Computed values

1. ZrSnTe4 (space group P2/m, monoclinic): LDA (remark: doubtful: it includes the strain energy of another functional's geometry) ΔEf -0.43 eV per atom
2. BiInSe2Te (space group R3m): PBE0@PBE computed energy band gap 1.23 eV
3. Li3In2 (space group R-3m, rhombohedral): LAK mean atomic volume 20.0 Å³/atom; vs experiment: volume = 19.18 Å³/atom (diffraction)
4. Hf3Si3N8 (space group R3): GLLB-SC computed direct gap Eg,dir 4.877 eV
5. SnSb (space group P6/mmm, hexagonal), P = 3 GPa: r²SCAN+SOC density of states within about 0.2 eV of the Fermi energy 0.472 states/eV per atom, mean Fermi velocity ⟨vF⟩ 14.16 10⁵ m/s
6. VNi2Pb (space group Fm-3m, cubic): PET-OMat-S (machine-learned potential) mean atomic volume 14.5 Å³/atom
7. In2AlGaSb3As (space group Cm, monoclinic): GGA-PBEsol (remark: without LO-TO splitting) highest Γ-point phonon frequency 322 1/cm
8. W2Sn2STe7, sheet: rev-vdW-DF2 density of states within about 0.2 eV of the Fermi energy 0.460 states/eV per atom
9. TaNbVN3 (space group P-6, hexagonal), +1% isotropic strain within the (11-20) plane: GGA-PBEsol strain energy per atom 3.666 meV/atom, mean in-plane stress σ∥ (positive = tensile) 5.722 GPa
10. Mo4S7Se (space group Cm, monoclinic), uniaxially strained by +0.5% along [010]: GFN1-xTB (tight binding) (remark: doubtful: it relaxed to a cell whose proportions differ from the given one's by over 8%) strain energy per atom 0.191 meV/atom, uniaxial stress σ (positive in tension) 0.663 GPa
11. In6Se5S, sheet: SCAN (remark: doubtful) ionization potential (IP) 6.25 eV
12. NaLaTi2O6 (space group P4/mmm): GGA-PBE cell length a 3.890 Å, c 7.867 Å, mass per unit volume 4.934 g/cm3, mean NN distance 2.096 Å
13. ZrWC (space group Pm): PET-MAD-S 1.6 (machine-learned potential) ΔEf 0.05 eV per atom
14. InAlBi2 (space group Amm2, orthorhombic): r²SCAN density of states within about 0.2 eV of the Fermi energy 0.361 states/eV per atom, mean Fermi velocity ⟨vF⟩ 9.067 10⁵ m/s, VRH shear modulus G 22.87 GPa, VRH Young's modulus 58.01 GPa, Hill-averaged Poisson ratio 0.268, polycrystalline longitudinal sound velocity 2.969 km s⁻¹
15. HfSe2, sheet: HSE electron affinity 4.78 eV
16. WMo3S3Te5 (space group Pm): GGA-PBEsol reciprocal of the direction-averaged inverse hole effective mass 1.883 m_0